With r2SCAN, we obtain for ZrAuGa (space group P63mc) a density of 10.67 g/cm³, a mean nearest-neighbor separation of 2.676 angstrom, a lattice parameter a of 4.381 angstrom, a unit cell dimension c of 6.702 angstrom and a shortest distance between gold and a neighbouring atom of 2.597 angstrom.
With r2SCAN, we obtain for tetragonal SrMo<sub>2</sub>SiGeC (space group P4mm) a density of 6.432 g/cm³, a mean nearest-neighbor separation of 2.373 angstrom, a mean Si–neighbor distance (5 nearest neighbors) of 2.575 angstrom and a mean Ge–neighbor distance (5 nearest neighbors) of 2.656 angstrom.
Calculations on orthorhombic Ga<sub>3</sub>AlBP<sub>5</sub> (space group Imm2) with r2SCAN yield a density of 3.615 g/cm³, a mean nearest-neighbor separation of 2.269 angstrom, a lattice parameter a of 3.702 angstrom, a cell length b of 3.713 angstrom, a unit cell dimension c of 26.85 angstrom and an average distance from the P site to its 4 nearest neighbors of 2.292 angstrom.
Calculations on tetragonal Ca<sub>4</sub>BiSeSI (space group I-4m2) with r2SCAN yield a density of 4.259 g/cm³, a mean nearest-neighbor separation of 3.009 angstrom, a lattice parameter a of 6.161 angstrom, a unit cell dimension c of 12.47 angstrom, a mean Se–neighbor distance (6 nearest neighbors) of 3.147 angstrom and a mean S–neighbor distance (6 nearest neighbors) of 3.042 angstrom.
With r2SCAN, we obtain for tetragonal Hf<sub>2</sub>V<sub>2</sub>C<sub>3</sub> (hafnium vanadium carbide) (space group I4/mmm) a density of 9.684 g/cm³, a mean nearest-neighbor separation of 2.086 angstrom, a lattice parameter a of 4.527 angstrom, a unit cell dimension c of 8.282 angstrom and an average distance from the V site to its 4 nearest neighbors of 2.167 angstrom.
With r2SCAN, we obtain for monoclinic Cu<sub>2</sub>HgIn<sub>2</sub>Se<sub>5</sub> (copper mercury indium selenide) (space group Cm) a density of 6.196 g/cm³, a mean nearest-neighbor separation of 2.475 angstrom, a lattice parameter a of 21.67 angstrom, a cell length b of 4.162 angstrom, a unit cell dimension c of 5.874 angstrom and an angle β between the conventional lattice vectors a and c of 105.6 deg.
Calculations on tetragonal Au<sub>2</sub>AgSn intermetallic (space group I-4m2) with PBEsol yield a density of 14.04 g/cm³, a mean nearest-neighbor separation of 2.955 angstrom, a lattice parameter a of 4.179 angstrom, a unit cell dimension c of 8.407 angstrom and an average distance from the Ag site to its 12 nearest neighbors of 2.961 angstrom.
Calculations on tetragonal TaTiN (tantalum titanium nitride) (space group P4/nmm) with r2SCAN yield a density of 10.67 g/cm³, a mean nearest-neighbor separation of 2.214 angstrom, a lattice parameter a of 3.062 angstrom, a unit cell dimension c of 8.059 angstrom and an avg. 1NN shell distance (Ti site) of 2.256 angstrom.
With r2SCAN, we obtain for orthorhombic Ti<sub>5</sub>W<sub>3</sub> intermetallic (space group Cmmm) a density of 10.15 g/cm³, a mean nearest-neighbor separation of 2.712 angstrom, a lattice parameter a of 6.660 angstrom, a cell length b of 8.820 angstrom, a unit cell dimension c of 4.406 angstrom and an avg. 1NN shell distance (Ti site) of 2.875 angstrom.
Calculations on tetragonal La<sub>3</sub>Al intermetallic (space group I4/mmm) with PBEsol yield a density of 6.412 g/cm³, a mean nearest-neighbor separation of 3.406 angstrom, a lattice parameter a of 4.816 angstrom, a unit cell dimension c of 9.907 angstrom and an average distance from the Al site to its 12 nearest neighbors of 3.438 angstrom. In experiments on La3Al (hexagonal, P63/mmc), the density is 5.971 g/cm³ (X-ray density).
With r2SCAN, we obtain for A15 Mo3Al (space group Pm-3n) a density of 8.645 g/cm³, a mean nearest-neighbor separation of 2.546 angstrom, a lattice parameter a of 4.945 angstrom and a mean Al–neighbor distance (12 nearest neighbors) of 2.765 angstrom. When Mo3Al (Pm-3n) is measured, the density is 8.619 g/cm³ (X-ray) and a = 4.95 Å (A15).
With r2SCAN, we obtain for tetragonal NbNiSi (niobium nickel silicide) (space group P4/nmm) a density of 7.378 g/cm³, a mean nearest-neighbor separation of 2.413 angstrom, a lattice parameter a of 3.552 angstrom, a unit cell dimension c of 6.409 angstrom and an average distance from the Nb site to its 9 nearest neighbors of 2.766 angstrom.
Calculations on hexagonal AuCoO<sub>2</sub> (gold cobalt oxide) (space group P6<sub>3</sub>/mmc) with r2SCAN yield a density of 10.92 g/cm³, a mean nearest-neighbor separation of 1.960 angstrom, a lattice parameter a of 2.883 angstrom, a unit cell dimension c of 12.17 angstrom and an average distance from the O site to its 4 nearest neighbors of 1.960 angstrom.
With HSE06, we obtain for tetragonal Zn<sub>2</sub>SnSiP<sub>4</sub> (space group I-4) a density of 3.990 g/cm³, a mean nearest-neighbor separation of 2.325 angstrom, a lattice parameter a of 5.533 angstrom, a unit cell dimension c of 10.91 angstrom and a mean P–neighbor distance (4 nearest neighbors) of 2.388 angstrom.
Calculations on 2H delafossite copper aluminum dioxide with PBEsol yield a density of 5.124 g/cm³, a mean nearest-neighbor separation of 1.869 angstrom, a lattice parameter a of 2.851 angstrom, a unit cell dimension c of 11.29 angstrom and an average distance from the Cu site to its 2 nearest neighbors of 1.856 angstrom. As measured, it has a = 2.863, c = 11.314 Å. As measured, CuAlO2 (rhombohedral, R-3m) has a density of 5.104 g/cm³ (X-ray).
Calculations on tetragonal ZrRh<sub>2</sub>Au intermetallic (space group P4/mmm) with r2SCAN yield a density of 12.84 g/cm³, a mean nearest-neighbor separation of 2.796 angstrom, a lattice parameter a of 4.098 angstrom, a unit cell dimension c of 3.804 angstrom and an average distance from the Au site to its 12 nearest neighbors of 2.830 angstrom.
With r2SCAN, we obtain for tetragonal Ag<sub>3</sub>Sn intermetallic (space group I4/mmm) a density of 9.729 g/cm³, a mean nearest-neighbor separation of 2.984 angstrom, a lattice parameter a of 4.238 angstrom, a unit cell dimension c of 8.404 angstrom and an average distance from the Ag site to its 12 nearest neighbors of 2.989 angstrom. Experiment gives Ag3Sn (Pmmn) a density of 9.83 g/cm³ (aged filings).
With r2SCAN, we obtain for trigonal Ti<sub>2</sub>V intermetallic (space group P-3m1) a density of 5.157 g/cm³, a mean nearest-neighbor separation of 2.686 angstrom, a lattice parameter a of 4.449 angstrom, a unit cell dimension c of 2.756 angstrom and an average distance from the V site to its 8 nearest neighbors of 2.703 angstrom.
With PBEsol, we obtain for tetragonal Hf<sub>2</sub>RhNi intermetallic (space group P4/mmm) a density of 13.28 g/cm³, a mean nearest-neighbor separation of 2.749 angstrom, a lattice parameter a of 3.192 angstrom, a unit cell dimension c of 6.364 angstrom and an average distance from the Hf site to its 8 nearest neighbors of 2.762 angstrom.
Calculations on TaTiC2 (space group Pmmn) with r2SCAN yield a density of 9.855 g/cm³, a mean nearest-neighbor separation of 2.185 angstrom, a lattice parameter a of 3.112 angstrom, a cell length b of 4.406 angstrom, a unit cell dimension c of 6.214 angstrom and an average distance from the Ti site to its 6 nearest neighbors of 2.193 angstrom.
Calculations on tetragonal HfRu<sub>2</sub>B<sub>2</sub> (hafnium ruthenium boride) (space group I4/mmm) with r2SCAN yield a density of 11.11 g/cm³, a mean nearest-neighbor separation of 2.204 angstrom, a lattice parameter a of 3.737 angstrom, a unit cell dimension c of 8.609 angstrom and an average distance from the Ru site to its 4 nearest neighbors of 2.227 angstrom.
Calculations on Na2CuRhCl6 (space group R3) with HSE06 yield a density of 2.971 g/cm³, a mean nearest-neighbor separation of 2.390 angstrom, a lattice parameter a of 6.624 angstrom and an average distance from the Cu site to its 6 nearest neighbors of 2.924 angstrom.
Calculations on orthorhombic Na<sub>2</sub>Ag<sub>2</sub>Al intermetallic (space group Immm) with r2SCAN yield a density of 4.164 g/cm³, a mean nearest-neighbor separation of 2.829 angstrom, a lattice parameter a of 4.331 angstrom, a cell length b of 5.608 angstrom, a unit cell dimension c of 9.482 angstrom and an average distance from the Na site to its 15 nearest neighbors of 3.434 angstrom.
With r2SCAN, we obtain for monoclinic Y<sub>4</sub>N<sub>2</sub>Br<sub>3</sub>Cl<sub>3</sub> (space group Cm) a density of 4.029 g/cm³, a mean nearest-neighbor separation of 2.542 angstrom, a lattice parameter a of 16.83 angstrom, a cell length b of 3.845 angstrom, a unit cell dimension c of 11.02 angstrom and an angle β between the conventional lattice vectors a and c of 122.5 deg.